DFT results

Calculations on InO₈V₂Y [No. 119] with DFT-r2SCAN yield a lattice parameter a of 6.984 angstrom and a lattice parameter c of 6.282 angstrom. Calculations on Al₄GaInSb₆ [No. 1] with DFT-r2SCAN yield a lattice parameter a of 4.405 angstrom, a unit-cell edge length b of 7.644 angstrom and a lattice parameter c of 11.64 angstrom. With DFT-r2SCAN, we obtain for Y_Sn in calcium orthostannate (Ca₂SnO₄) [No. 55] (1 in 4) a lattice parameter a of 5.768 angstrom, a unit-cell edge length b of 9.705 angstrom, a lattice parameter c of 3.318 angstrom, a ⟨d⟩ from the doped site to its 6 NNs of 2.242 angstrom and a relative change in volume per atom of 1.912 %. Calculations on CuGeTi [No. 186] with DFT-r2SCAN yield a lattice parameter a of 4.091 angstrom, a lattice parameter c of 5.935 angstrom, a theoretical density of 7.107 g/cm^3, a mean nearest-neighbor separation of 2.480 angstrom and a smallest interatomic separation of 2.387 angstrom. Calculations on MnO₈Rh₂Te [No. 10] with DFT-r2SCAN yield a lattice parameter a of 4.477 angstrom, a unit-cell edge length b of 6.130 angstrom and a lattice parameter c of 4.585 angstrom. Calculations on PbZrO3 [Imma] with DFT-r2SCAN yield a lattice parameter a of 5.857 angstrom, a unit-cell edge length b of 8.196 angstrom and a lattice parameter c of 5.896 angstrom. Calculations on ordered In₀.₂Al₀.₈As₀.₄Sb₀.₆ [No. 8] with DFT-r2SCAN yield a lattice parameter a of 7.402 angstrom, a unit-cell edge length b of 4.288 angstrom, a lattice parameter c of 17.70 angstrom, a theoretical density of 4.404 g/cm^3, a mean nearest-neighbor separation of 2.567 angstrom and a mean bond length at the In site for 4-fold coordination of 2.752 angstrom. With r2SCAN+D3(BJ), we obtain for In₆SSe₅ [No. 156] a lattice parameter a of 3.999 angstrom and a lattice parameter c of 25.12 angstrom. Calculations on Pb_Al (site 2 of 3) in ordered In₀.₅Al₁.₅BAs₃ [No. 1] (1 in 6) with DFT-r2SCAN yield a lattice parameter a of 3.904 angstrom, a unit-cell edge length b of 6.677 angstrom, a lattice parameter c of 10.57 angstrom, a ⟨d⟩ from the doped site to its 4 NNs of 2.711 angstrom and a relative change in volume per atom of 2.709 %. Calculations on W_Mo in MoN₄TiV₂ [No. 156] (1 in 4) with DFT-r2SCAN yield a lattice parameter a of 2.809 angstrom, a lattice parameter c of 10.79 angstrom, a ⟨d⟩ from the doped site to its 6 NNs of 2.123 angstrom and a relative change in volume per atom of 0.131 %. Calculations on Ag₂Ca₃F₈ [No. 10] with DFT-HSE06 yield a lattice parameter a of 6.839 angstrom, a unit-cell edge length b of 3.659 angstrom, a lattice parameter c of 9.690 angstrom, a theoretical density of 3.342 g/cm^3, a mean nearest-neighbor separation of 2.271 angstrom and a conventional-cell β of 89.55 deg. Calculations on Pd13Ni2 [P-1] with DFT-r2SCAN yield a lattice parameter a of 4.741 angstrom, a unit-cell edge length b of 6.706 angstrom, a lattice parameter c of 7.263 angstrom, a theoretical density of 11.43 g/cm^3, a mean nearest-neighbor separation of 2.684 angstrom and a smallest interatomic separation of 2.636 angstrom. With DFT-HSE06, we obtain for ordered Ga₀.₄Al₀.₆As₀.₆Sb₀.₄ [No. 44] a lattice parameter a of 4.157 angstrom, a unit-cell edge length b of 4.160 angstrom, a lattice parameter c of 29.32 angstrom, a theoretical density of 4.511 g/cm^3, a mean nearest-neighbor separation of 2.531 angstrom and a smallest interatomic separation of 2.486 angstrom. As measured, BaS3Sn (monoclinic) has a density of 4.14 g/cm³ (experimental). With DFT-r2SCAN, we obtain for BaS₃Sn [No. 99] a lattice parameter a of 4.764 angstrom, a lattice parameter c of 6.144 angstrom, a theoretical density of 4.194 g/cm^3, a mean nearest-neighbor separation of 2.609 angstrom and a mean bond length at the Sn site for 6-fold coordination of 2.720 angstrom. Calculations on Te_Sb (site 2 of 2) in Ba₃OSb₂ [No. 55] (1 in 16) with DFT-r2SCAN yield a lattice parameter a of 12.65 angstrom, a unit-cell edge length b of 12.76 angstrom, a lattice parameter c of 5.101 angstrom, a ⟨dNN⟩ at the dopant site of 3.241 angstrom and a relative change in volume per atom of 0.251 %. Measurements on Sc4C3 (I-43d) find a = 7.208 Å (cubic, anti-Th3P4 type, metal-rich side, in equilibrium with Sc2C, diffraction). Calculations on Sc4C3 [I-43d] with DFT-HSE06 yield a lattice parameter a of 7.205 angstrom. Calculations on CuRh₃Ti₂ [No. 164] with DFT-r2SCAN yield a lattice parameter a of 4.282 angstrom, a lattice parameter c of 10.52 angstrom, a theoretical density of 9.305 g/cm^3, a mean nearest-neighbor separation of 2.548 angstrom and a smallest interatomic separation of 2.472 angstrom. Calculations on Nb substituting for Sb in Pd2SbTe3 [P-3] (1 in 6) with DFT-r2SCAN yield a lattice parameter a of 8.180 angstrom, a lattice parameter c of 5.108 angstrom, a ⟨d⟩ from the doped site to its 3 NNs of 2.663 angstrom and a relative change in volume per atom of 0.190 %. With DFT-r2SCAN, we obtain for P_S (next to 4 Zn) in ordered Mg₀.₄Zn₀.₆S₀.₈Se₀.₂ [No. 119] (1 in 12) a lattice parameter a of 3.945 angstrom, a lattice parameter c of 27.59 angstrom, a ⟨d⟩ from the doped site to its 4 NNs of 2.349 angstrom and a relative change in volume per atom of 0.379 %. With DFT-r2SCAN, we obtain for CGe₂Si₅ [No. 38] a lattice parameter a of 3.683 angstrom, a unit-cell edge length b of 7.484 angstrom and a lattice parameter c of 10.55 angstrom. Experiment gives AuSn2 (Pbca) a density of 10.168 g/cm³ (296.9 K, specific gravity of alloy at this composition). Calculations on AuSn₂ [No. 15] with DFT-r2SCAN yield a lattice parameter a of 8.270 angstrom, a unit-cell edge length b of 7.993 angstrom, a lattice parameter c of 5.369 angstrom, a theoretical density of 10.08 g/cm^3, a mean nearest-neighbor separation of 2.790 angstrom and a conventional-cell β of 126.3 deg. Experiment gives GeO6SrTe (P312) a = 5.066 Å (X-ray diffraction). Calculations on GeO₆SrTe [No. 149] with DFT-HSE06 yield a lattice parameter a of 5.069 angstrom, a lattice parameter c of 5.451 angstrom, a theoretical density of 5.254 g/cm^3, a mean nearest-neighbor separation of 1.974 angstrom and a smallest interatomic separation of 1.901 angstrom. With DFT-PBEsol, we obtain for Li_Ni (next to 6 Fe, 2 Mn, 3 Ni and 1 Pt) in Fe₂MnNi₂Pt [No. 6] (8.33% Li) a lattice parameter a of 4.417 angstrom, a unit-cell edge length b of 2.620 angstrom, a lattice parameter c of 6.232 angstrom, a ⟨d⟩ from the doped site to its 12 NNs of 2.579 angstrom and a relative change in volume per atom of -0.006 %. With DFT-r2SCAN, we obtain for Au₄HfV [No. 123] a lattice parameter a of 3.501 angstrom, a lattice parameter c of 8.631 angstrom, a theoretical density of 15.97 g/cm^3, a mean nearest-neighbor separation of 2.834 angstrom and a smallest interatomic separation of 2.789 angstrom.